{"formula": "NbV2C2", "sg": "R-3m", "xc": "DFT (PBEsol)", "mean atomic volume [Å^3/atom]": 10.9}
{"formula": "BiGaS6Sb2", "sg": "R3m, No. 160", "xc": "DFT-LDA", "mean atomic volume [Å^3/atom]": 21.8}
{"formula": "cesium barium chloride Cs2BaCl4", "sg": "I4/mmm, No. 139", "xc": "DFT (PBEsol)", "mean atomic volume [Å^3/atom]": 42.7}
{"formula": "In3Ga3SSe5", "sg": "Cm", "xc": "HSE06+D3(BJ)", "mean atomic volume [Å^3/atom]": 25.5}
{"formula": "LaC3O6H3", "sg": "R3m", "xc": "TM", "mean atomic volume [Å^3/atom]": 10.5}
{"formula": "CoCs2FS2", "sg": "P-3m1, No. 164", "xc": "ωB97X", "mean atomic volume [Å^3/atom]": 22.4}
{"formula": "intermetallic LiMgPtBi", "sg": "F-43m, No. 216", "xc": "HSE06 hybrid DFT", "mean atomic volume [Å^3/atom]": 18.2}
{"formula": "NbRu3Ta2Ti3V3", "sg": "Cmm2, No. 35", "xc": "r²SCAN+rVV10", "mean atomic volume [Å^3/atom]": 15.0}
{"formula": "zinc-blende ZnS", "sg": "F-43m", "case": "+2% uniaxial strain along [001]", "xc": "Stillinger-Weber (force field)", "mean atomic volume [Å^3/atom]": 19.9, "expt.": "unstrained ZnS (F-43m): volume 19.09 Å³/atom (diffraction)"}
{"formula": "intermetallic Pd2PtIn3", "sg": "P-3m1, No. 164", "xc": "rev-vdW-DF2", "mean atomic volume [Å^3/atom]": 18.1}
{"formula": "beryllium telluride BeTe", "sg": "P42/mnm, No. 136", "case": "at 4 GPa", "xc": "PET-OMat-S (machine-learned potential)", "mean atomic volume [Å^3/atom]": 22.3}
{"formula": "ordered CdSe0.25Te0.75", "sg": "I-42m, No. 121", "xc": "PET-OMAD-S (machine-learned potential)", "mean atomic volume [Å^3/atom]": 32.6}
{"formula": "HfTaCoNi", "sg": "Amm2", "xc": "r²SCAN+rVV10", "mean atomic volume [Å^3/atom]": 14.8}
{"formula": "Ba2AuO3", "sg": "Immm", "xc": "MACE-MPA-0 (machine-learned potential)", "mean atomic volume [Å^3/atom]": 19.0}
{"formula": "Cl5Cs2OTa", "sg": "I4mm, No. 107", "xc": "r2SCAN meta-GGA", "mean atomic volume [Å^3/atom]": 30.4}
{"formula": "Cu4MgMnS8Si2", "sg": "Pm, No. 6", "xc": "HSE06 hybrid DFT", "mean atomic volume [Å^3/atom]": 18.9}
{"formula": "Cu2ZnI4", "sg": "P-42m", "xc": "DFT-LDA", "mean atomic volume [Å^3/atom]": 28.5}
{"formula": "lithium silver iodide LiAg3I4", "sg": "I-42m, No. 121", "case": "+3% (001) biaxial strain", "xc": "GFN1-xTB (tight binding)", "mean atomic volume [Å^3/atom]": 34.9}
{"formula": "intermetallic La2CaAl", "sg": "P4mm, No. 99", "xc": "DFT (PBEsol)", "mean atomic volume [Å^3/atom]": 30.8}
{"formula": "intermetallic Ni2In3", "sg": "P-3m1, No. 164", "case": "+1% (11-20) biaxial strain", "xc": "PET-OMAD-S (machine-learned potential)", "mean atomic volume [Å^3/atom]": 17.6, "expt.": "unstrained Ni2In3 (P-3m1): volume 17.65 Å³/atom (diffraction)"}
{"formula": "CaY3Pt4Zn2", "sg": "C2", "xc": "r2SCAN meta-GGA", "mean atomic volume [Å^3/atom]": 20.6}
{"formula": "CsSnO6I", "sg": "P312", "xc": "r2SCAN meta-GGA", "mean atomic volume [Å^3/atom]": 18.5}
{"formula": "SrPdO3", "sg": "C2/m", "xc": "r2SCAN meta-GGA", "mean atomic volume [Å^3/atom]": 13.6}
{"formula": "intermetallic NbIrCo", "sg": "P63/mmc, No. 194", "xc": "PET-OMAD-S (machine-learned potential)", "mean atomic volume [Å^3/atom]": 13.6}
{"formula": "GaAl3As3Sb", "sg": "Cm", "case": "-1.5% biaxial strain in the (100) plane", "xc": "HSE06 hybrid DFT", "mean atomic volume [Å^3/atom]": 23.8}
{"formula": "titanium zinc germanide Ti2ZnGe3", "sg": "Amm2, No. 38", "xc": "HSE12s", "mean atomic volume [Å^3/atom]": 15.6}
{"formula": "sodium magnesium aluminum selenide NaMg2AlSe4", "sg": "I-42m, No. 121", "xc": "DFT (PBEsol)", "mean atomic volume [Å^3/atom]": 26.1}
{"formula": "intermetallic Ta3Ru4Cu", "sg": "Pmmm, No. 47", "xc": "r2SCAN meta-GGA", "mean atomic volume [Å^3/atom]": 15.0}
{"formula": "CsIO3", "sg": "R3m, No. 160", "xc": "DFT (PBEsol)", "mean atomic volume [Å^3/atom]": 19.5, "expt.": "volume 20.37 Å³/atom (296 K, diffraction)"}
{"formula": "molybdenum sulfide MoS3", "sg": "Pbcn, No. 60", "xc": "HISS", "remark": "doubtful: it relaxed to a cell whose proportions differ from the given one's by over 8%", "mean atomic volume [Å^3/atom]": 25.4}
{"formula": "silver gallium selenide AgGaSe2", "sg": "P-4m2, No. 115", "xc": "SevenNet-l3i5 (machine-learned potential)", "mean atomic volume [Å^3/atom]": 25.8, "expt.": "AgGaSe2 (I-42d): volume 24.26 Å³/atom (diffraction)"}
{"formula": "LaHfNbO6", "sg": "P-31c", "case": "+1% biaxial strain in the (0001) plane", "xc": "r²SCAN+D3(BJ)-ATM", "mean atomic volume [Å^3/atom]": 14.3}